Simulation summary

Formula & Symmetry & Case & Method & Remark & Result & expt. \\
\hline
NbWSi4 & Amm2 & - & PBE & - & longest Nb–X distance (X = first-shell neighbor) 2.745 Å & - \\
trigonal ordered In$_{0.5}$Al$_{0.5}$N & P3m1 & - & GW (G0W0 from PBEsol) & - & computed minimum direct energy gap 1.805 eV & In0.5Al0.5N (alloy, wurtzite, P63mc): optical gap = 2.56 eV (film, sputtered on sapphire, degenerate n-type 10^20-10^21 cm-3, Burstein-Moss shifted) \\
monoclinic Mo$_5$N$_6$Ta & C2/m & - & PBE & - & cell volume per atom 10.2 Å³/atom & - \\
GaAl2N3 & Cm & - & PBE & - & electron effective mass 0.26 m₀ & - \\
hexagonal AsBi$_3$Mn$_4$ & P-6m2 & on the lattice of Mn4Sb3As & PBE & - & computed energy band gap 0.00 eV & - \\
tetragonal ordered Hf$_{0.2}$Ti$_{0.8}$N & I4/m & +3% uniaxial strain along [001], other dimensions held & MACE-MPA-0 (machine-learned potential) & - & energy difference ΔE with respect to the unstrained lattice 13.31 meV per atom; σ (uniaxial, tension positive) 13.19 GPa & - \\
hexagonal ordered Cs$_3$P$_{0.5}$As$_{0.5}$ & P-6m2 & - & PET-OMat-S (machine-learned potential) & - & formation energy per atom -0.21 eV/atom & - \\
orthorhombic Ag$_3$Cu$_2$GaNi$_2$ & Pmmm & -3% biaxial strain in the (001) plane, other dimensions held & vdW-DF-cx & - & density of states at the Fermi level 0.278 states/eV per atom & - \\
tetragonal bismuth antimonate & P-4m2 & at 5 GPa & optB88-vdW & - & cell volume per atom 13.1 Å³/atom & BiSbO4 (C2/c) at ambient pressure: volume = 12.86 Å³/atom (293 K, diffraction) \\
C15 CaNi$_2$ & - & at 1.5 GPa & optB88-vdW & - & D(E) averaged from about 0.2 eV below to about 0.2 eV above E$_F$ 0.893 states/eV per atom & - \\
CsMn2P2 & I4/mmm & - & PBEsol & - & net magnetization 0.72 Bohr magnetons per atom & - \\
tetragonal Cl$_{12}$FeRb$_4$Sb & P4/mmm & -3% biaxial strain in the (001) plane & LDA & - & computed energy band gap 0.00 eV & - \\
ordered GaTe$_{0.5}$Se$_{0.25}$S$_{0.25}$ & - & isolated sheet, -2% uniaxial strain along a shortest lattice vector & PBEsol & doubtful & conduction band minimum below the vacuum level 3.92 eV & - \\
rhombohedral ordered SnS$_{1.75}$Se$_{0.25}$ & R3m & - & PBE & - & bulk elastic modulus 37 GPa & - \\
trigonal CN$_2$Nb$_6$ & P-3m1 & - & PBEsol & doubtful: the average over energy may be far from the value at the Fermi level itself, and can even change the other way & D(E) averaged from about 0.2 eV below to about 0.2 eV above E$_F$ 0.415 states/eV per atom & - \\
rhombohedral ordered AgTa$_{0.5}$Nb$_{0.5}$O$_3$ & R3 & - & PW91 & - & computed energy band gap 1.66 eV & - \\